Calculated properties

- orthorhombic InS [Pnnm], started as P21/c: PBEsol density 5.316 g/cm^3, avg. NN distance rNN 2.514 Å, lattice parameter a 4.369 Å, lattice parameter b 10.66 Å, cell length c 3.941 Å, shortest interatomic distance involving In 2.514 Å; vs experimental value: density = 5.2 g/cm³ (orthorhombic, 298 K), a = 4.443, b = 10.642, c = 3.94 Å (diffraction, on the paper's own axes)
- HfNiO3 [R-3]: PBE modulus of rigidity (Hill average) 65.19 GPa, aggregate Young's modulus Y (VRH) 172.2 GPa, c11 272.4 GPa, c12 156.0 GPa, c13 97.71 GPa, c33 218.9 GPa
- NbSSe, 2D sheet: PET-OMAD-S (machine-learned potential) (remark: without LO-TO splitting) maximum zone-center phonon frequency (no LO-TO splitting) 356 cm^-1
- AgCo2 [P-3m1], using the RhCo2 cell parameters: PBEsol electronic DOS in a window of about ±0.2 eV centered on the Fermi energy 0.687 states/eV per atom, ⟨vF⟩ 4.151 10⁵ m/s, spin polarization near the Fermi level -53.77 %, max. atomic spin moment ms 1.673 μ_B
- ScNbO4 [P21/c]: PBEsol V/N 11 A^3/atom
- CuPt-ordered GaP0.5As0.5, +0.8% [0001] uniaxial strain: HSE06 calculated E_gap 1.6 eV; vs experimental value: unstrained GaP0.5As0.5 (alloy, F-43m): band gap = 2.0 eV (300 K)
- α-Ta: PBE lattice parameter a 3.321 Å, density 16.40 g/cm^3, avg. NN distance rNN 2.876 Å, shortest interatomic distance involving Ta 2.876 Å; vs experimental value: a = 3.3 Å (bcc, bulk), density = 16.6 g/cm³ (bulk)
- BrGeI2Rb [Cm], +2.4% [001] uniaxial strain: PBEsol V/N 40 A^3/atom
- ordered Ge0.2Si0.8C [Cm]: HSE06@PBE calculated E_gap 2.3 eV
- CdSe3Zn2 [P3m1]: SevenNet-l3i5 (machine-learned potential) c44 14.73 GPa
- CsInO2 [P63/mmc], 16 GPa: LDA conduction-band effective mass 0.33 m₀
- ordered Zr0.75Ti0.25N [Pm-3m]: AM05 E_f -1.8 eV/atom
- Co6NbTi [P-6m2], [0001]–[1-100] shear strain: +2.25%: PBEsol net magnetization 0.0 μ_B/atom
- Pb2SnTiO6 [Pmm2]: PBE conduction-band effective mass 0.59 m₀
- NaInS2 [R-3m]: HSE06@PBE calculated E_gap 2.8 eV; vs experimental value: band gap = 2.3 eV
- TaW6Mo [P2/m], -2% biaxial strain in the (001) plane: PBEsol longest Ta bond length in the first coordination shell 2.821 Å, strain perpendicular to the (001) plane 1.924 %